[DFT-r2SCAN] LuCuO3 (Pnma): highest phonon frequency = 675 cm-1, highest longitudinal phonon frequency at gamma = 675 cm-1, mean phonon frequency = 344 cm-1, Debye temperature of the mean phonon frequency = 660 K, widest phonon gap = 0 cm-1, zero point energy = 64.0 meV/atom
[DFT-r2SCAN] orthorhombic Ba6Mg7H26 (Immm): highest phonon frequency = 1406 cm-1, mean phonon frequency = 646 cm-1, Debye temperature of the mean phonon frequency = 1239 K, widest phonon gap = 14 cm-1, zero point energy = 120.1 meV/atom, isochoric specific heat at 298 K = 0.490 J/(g K)
[DFT-r2SCAN] tetragonal Gd2Be2GeO7 (P-42_1m): highest phonon frequency = 1019 cm-1, highest longitudinal phonon frequency at gamma = 1003 cm-1, mean phonon frequency = 437 cm-1, Debye temperature of the mean phonon frequency = 838 K, widest phonon gap = 63 cm-1, zero point energy = 81.3 meV/atom
[r2SCAN+rVV10] monoclinic tellurium trioxide (C2/m): highest phonon frequency = 726 cm-1, highest longitudinal phonon frequency at gamma = 726 cm-1, mean phonon frequency = 425 cm-1, Debye temperature of the mean phonon frequency = 815 K, widest phonon gap = 106 cm-1, zero point energy = 79.0 meV/atom
[r2SCAN+rVV10] kaolinite Al2Si2O5(OH)4: highest phonon frequency = 3838 cm-1, highest longitudinal phonon frequency at gamma = 3838 cm-1, mean phonon frequency = 787 cm-1, Debye temperature of the mean phonon frequency = 1510 K, widest phonon gap = 2590 cm-1, zero point energy = 146.4 meV/atom [lab value: Debye temperature = 500 K (powder, calorimetric, adiabatic calorimetry)]
[DFT-r2SCAN] w-BN (P63mc): highest phonon frequency = 1300 cm-1, highest longitudinal phonon frequency at gamma = 1300 cm-1, mean phonon frequency = 854 cm-1, Debye temperature of the mean phonon frequency = 1638 K, widest phonon gap = 0 cm-1, zero point energy = 158.8 meV/atom [lab value: Debye temperature = 1460 K (w-BN (wurtzite)); BN (cubic, F-43m): zone-centre LO phonon = 1305 cm⁻¹ (polycrystal, Raman scattering)]
[r2SCAN+rVV10] Sr2CaSnSe4 (P2/m): highest phonon frequency = 227 cm-1, highest longitudinal phonon frequency at gamma = 227 cm-1, mean phonon frequency = 119 cm-1, Debye temperature of the mean phonon frequency = 228 K, widest phonon gap = 0 cm-1, zero point energy = 22.1 meV/atom
[DFT-r2SCAN] trigonal BaBiPtO6 (P312) (remark: may be too low, without LO-TO splitting): highest phonon frequency = 643 cm-1
[r2SCAN+rVV10] monoclinic Cd2ZrF8·6H2O (C2/c): highest phonon frequency = 3486 cm-1, highest longitudinal phonon frequency at gamma = 3486 cm-1, mean phonon frequency = 886 cm-1, Debye temperature of the mean phonon frequency = 1699 K, widest phonon gap = 1587 cm-1, zero point energy = 164.7 meV/atom
[DFT-r2SCAN] HoScO3 (Pnma): highest phonon frequency = 705 cm-1, highest longitudinal phonon frequency at gamma = 705 cm-1, mean phonon frequency = 335 cm-1, Debye temperature of the mean phonon frequency = 643 K, widest phonon gap = 13 cm-1, zero point energy = 62.3 meV/atom
[DFT-r2SCAN] monoclinic Ca2BiScO6 (P2_1/c): highest phonon frequency = 686 cm-1, highest longitudinal phonon frequency at gamma = 686 cm-1, mean phonon frequency = 320 cm-1, Debye temperature of the mean phonon frequency = 613 K, widest phonon gap = 79 cm-1, zero point energy = 59.4 meV/atom
[DFT-r2SCAN] tetragonal Ga2GeS (I-42d): highest phonon frequency = 313 cm-1, highest longitudinal phonon frequency at gamma = 313 cm-1, mean phonon frequency = 189 cm-1, Debye temperature of the mean phonon frequency = 362 K, widest phonon gap = 0 cm-1, zero point energy = 35.1 meV/atom
[DFT-r2SCAN] tetragonal CaSmCuO3Cl (P4/nmm): highest phonon frequency = 625 cm-1, highest longitudinal phonon frequency at gamma = 625 cm-1, mean phonon frequency = 267 cm-1, Debye temperature of the mean phonon frequency = 512 K, widest phonon gap = 0 cm-1, zero point energy = 49.6 meV/atom
[DFT-r2SCAN] MgScRhO4 (Imma): highest phonon frequency = 688 cm-1, highest longitudinal phonon frequency at gamma = 688 cm-1, mean phonon frequency = 388 cm-1, Debye temperature of the mean phonon frequency = 744 K, widest phonon gap = 15 cm-1, zero point energy = 72.2 meV/atom
[r2SCAN+rVV10] rhombohedral ZnIn4P4S (R3m): highest phonon frequency = 366 cm-1, highest longitudinal phonon frequency at gamma = 366 cm-1, mean phonon frequency = 205 cm-1, Debye temperature of the mean phonon frequency = 393 K, widest phonon gap = 58 cm-1, zero point energy = 38.1 meV/atom
[r2SCAN+rVV10] orthorhombic Hg2CdTe2Se (Cmc2_1) (remark: may be too low, without LO-TO splitting): highest phonon frequency = 186 cm-1
[DFT-r2SCAN] glaserite-type Cs1.5Na0.5MoO4: highest phonon frequency = 930 cm-1, highest longitudinal phonon frequency at gamma = 930 cm-1, mean phonon frequency = 291 cm-1, Debye temperature of the mean phonon frequency = 558 K, widest phonon gap = 452 cm-1, zero point energy = 54.1 meV/atom
[r2SCAN+U] K2Co(SeO4)2·2H2O (P-1): highest phonon frequency = 3599 cm-1, highest longitudinal phonon frequency at gamma = 3599 cm-1, mean phonon frequency = 643 cm-1, Debye temperature of the mean phonon frequency = 1233 K, widest phonon gap = 1740 cm-1, zero point energy = 119.5 meV/atom
[DFT-r2SCAN] tetragonal ordered Cd0.5Zn0.5S (P-4m2): highest phonon frequency = 320 cm-1, highest longitudinal phonon frequency at gamma = 320 cm-1, mean phonon frequency = 192 cm-1, Debye temperature of the mean phonon frequency = 368 K, widest phonon gap = 63 cm-1, zero point energy = 35.6 meV/atom
[r2SCAN+rVV10] orthorhombic BaMgSe2 (Pnma): highest phonon frequency = 322 cm-1, highest longitudinal phonon frequency at gamma = 322 cm-1, mean phonon frequency = 136 cm-1, Debye temperature of the mean phonon frequency = 262 K, widest phonon gap = 20 cm-1, zero point energy = 25.4 meV/atom
[DFT-r2SCAN] hexagonal PrNiIn (P-62m): highest phonon frequency = 197 cm-1, mean phonon frequency = 108 cm-1, Debye temperature of the mean phonon frequency = 207 K, widest phonon gap = 25 cm-1, zero point energy = 20.0 meV/atom, isochoric specific heat at 298 K = 0.232 J/(g K)
[r2SCAN+rVV10] tetragonal AgIn4AlSe8 (P-42m): highest phonon frequency = 371 cm-1, highest longitudinal phonon frequency at gamma = 370 cm-1, mean phonon frequency = 144 cm-1, Debye temperature of the mean phonon frequency = 277 K, widest phonon gap = 64 cm-1, zero point energy = 26.9 meV/atom
[DFT-r2SCAN] BaMg3(P2O7)2 (P21/c): highest phonon frequency = 1247 cm-1, highest longitudinal phonon frequency at gamma = 1247 cm-1, mean phonon frequency = 500 cm-1, Debye temperature of the mean phonon frequency = 960 K, widest phonon gap = 164 cm-1, zero point energy = 93.1 meV/atom
[DFT-r2SCAN] triclinic Rb2UO2Cl4·2H2O (P-1): highest phonon frequency = 3755 cm-1, highest longitudinal phonon frequency at gamma = 3755 cm-1, mean phonon frequency = 587 cm-1, Debye temperature of the mean phonon frequency = 1126 K, widest phonon gap = 2017 cm-1, zero point energy = 109.2 meV/atom